## Cs₂AgBiI₆ (cesium silver bismuth iodide) (space group P4/mmm)
DFT (r2SCAN) results
volume: 45.8 A^3/atom

## CoPdGeSi (space group Pm)
DFT-PBE results
ρ: 7.809 g cm⁻³
average distance from each atom to its closest neighbor: 2.371 Å
lattice constant a: 5.497 Å
b-axis length: 3.356 Å
length of lattice vector c: 6.134 Å
angle between the a and c axes of the conventional cell: 90.19 °

## ordered Mg₀.₂Zn₀.₈S (space group R3m)
PBE+D3(BJ) results
remark: doubtful: it includes the strain energy of another functional's geometry
enthalpy of formation: -0.98 eV atom⁻¹

## Ta₂W₃ (space group C2/m)
EAM (force field) results
lowest zone-centre optic mode frequency (negative when imaginary): 91.72 1/cm

## cubic Rb₂KFeF₆
PBE+U results
net magnetization: 0.50 μB/atom

## ordered Sn₀.₂₅Si₀.₇₅O₂ (space group Imm2)
DFT-PBE results
volume: 9.2 A^3/atom

## Al₃SbAs₂ (space group P3m1), shear strain of +2.25% between the [112̄0] and [11̄00] directions
DFT-PBE results
calculated lowest direct band-gap energy E_dir: 0.477 eV

## ordered Ge₀.₅Si₀.₅O₂ (space group Cmmm), at p = 6 GPa
DFT-PBE results
lattice constant a: 6.068 Å
b-axis length: 6.136 Å
length of lattice vector c: 2.789 Å
ρ: 5.268 g cm⁻³
average distance from each atom to its closest neighbor: 1.810 Å
average distance from the Ge site to its 6 nearest neighbors: 1.885 Å

## SrNi₂Ge₂ (space group I4/mmm), at p = 9 GPa
DFT-PBE results
lattice constant a: 4.079 Å
length of lattice vector c: 9.932 Å
ρ: 7.040 g cm⁻³
average distance from each atom to its closest neighbor: 2.509 Å
shortest center-to-vertex distance in the Sr coordination polyhedron: 3.177 Å
largest Sr–ligand distance in the first coordination shell: 4.079 Å
experiment: SrNi2Ge2 (I4/mmm) at ambient pressure: a = 4.181, c = 10.251 Å (powder XRD)

## MgAgN (space group Pnma)
r2SCAN+rVV10 results
DOS near EF (about ±0.4 eV): 0.141 states/eV per atom

## MnSiN2 (space group Pna21)
DFT-PBE results
largest on-site spin moment: 3.633 μ_B

## ordered Mg₀.₅Cd₀.₅S₀.₅Se₀.₅ (space group R3m)
DFT-PBEsol results
bulk modulus K: 74 GPa

## ZrNb3N4 (space group R-3m), at 6 GPa
DFT-PBE results
remark: doubtful
DOS near EF (about ±0.2 eV): 0.449 states/eV per atom

## ordered GaSe₀.₂₅S₀.₇₅ (space group P3m1), -0.8% isotropic strain within the (0001) plane
PBE+D3(BJ) results
perpendicular strain ε⊥ along the (0001) normal: 0.407 %

## NbWO₄ (space group I4̄m2), under biaxial strain of +2.4% in the (001) plane, other dimensions fixed
DFT (r2SCAN) results
DOS near EF (about ±0.2 eV): 0.261 states/eV per atom
E_strained − E_unstrained: 30.26 meV per atom
half-trace of the in-plane stress tensor (compression negative): 17.08 GPa

## ordered InSe₀.₅S₀.₅ (space group R3m)
WC results
calculated lowest direct band-gap energy E_dir: 0.362 eV

## low quartz (silica)
DFT-PBEsol results
volume: 12.8 A^3/atom
experiment: volume 12.57 Å³/atom (diffraction)

## ordered YTa₀.₅Nb₀.₅O₄ (space group Immm)
HSE06@PBE results
calculated lowest direct band-gap energy E_dir: 4.474 eV

## Li₇TaO₆ (space group R3)
DFT (r2SCAN) results
remark: doubtful
electron band mass: 2.68 mₑ

## LiGaS₂ (lithium thiogallate) (space group Cm)
PET-OMat-S+D3(BJ) (machine-learned potential) results
energy difference ΔE with respect to the Pmn21 ordered configuration: 22.04 meV per atom

## Na4SiCS6 (space group C2)
optB88-vdW results
remark: doubtful
hole effective mass mh* harmonically averaged over directions: 1.627 mₑ

## ScAlO₃ (scandium aluminate) (space group R3), R3 ordering, 50% unlike pairs
DFT-PBE results
ρ: 3.854 g cm⁻³
average distance from each atom to its closest neighbor: 1.946 Å
lattice constant a: 5.099 Å
length of lattice vector c: 27.54 Å
experiment: ScAlO3 (perovskite, Pnma): density 4.28 g/cm³

## AgFeO₂ (silver ferrite) (space group R3̄m), +4.5% axial strain along [11̄00] at fixed cross-section
WC results
net magnetization: 0.26 μB/atom

## Si2CGe (space group I-42d)
GW (G0W0@PBE) results
calculated lowest direct band-gap energy E_dir: 1.044 eV

## PbGeO₂ (space group P4/nmm)
vdW-DF-cx results
enthalpy of formation: -1.10 eV atom⁻¹

## TaNbW2Se8 (space group P-6m2)
WC results
calculated bandgap energy: 0.00 eV

## LiFePO₄ (lithium iron phosphate) (space group I4̄), (110)-layered antiferromagnetic order
DFT-PBE results
net magnetization: 0.00 μB/atom
experiment: LiFePO4 (orthorhombic olivine, Pnma): saturation moment per atom 0.6286 μB (single crystal, in a saturating field, 5 K, pulsed-field magnetization)

## ordered In₀.₅Ga₀.₅AlO₃ (space group R3)
WC results
electron band mass: 0.28 mₑ

## KFeSe₂ (space group C2/c), under biaxial strain of +1.5% in the (001) plane, other dimensions fixed
DFT-PBEsol results
hole effective mass mh* harmonically averaged over directions: 0.971 mₑ
largest on-site spin moment: 2.726 μ_B
E_strained − E_unstrained: 1.348 meV per atom
half-trace of the in-plane stress tensor (compression negative): 0.612 GPa
experiment: unstrained KFeSe2 (C2/c): ordered moment 3 μB (for Fe, moment perpendicular to chain)

## ScCu₂InO₄ (space group P3̄m1), under biaxial strain of +3% in the (0001) plane, other dimensions fixed
optB88-vdW results
calculated bandgap energy: 0.66 eV

## perovskite-type rubidium niobate (space group Amm2), under biaxial strain of -4.5% in the (001) plane, other dimensions fixed
DFT-PBEsol results
average distance from each atom to its closest neighbor: 2.053 Å
shortest center-to-vertex distance in the O coordination polyhedron: 1.869 Å
largest O–ligand distance in the first coordination shell: 1.923 Å

## L12 Mg₃In (space group Pm3̄m)
PET-MAD-S 1.6 (machine-learned potential) results
volume: 22.2 A^3/atom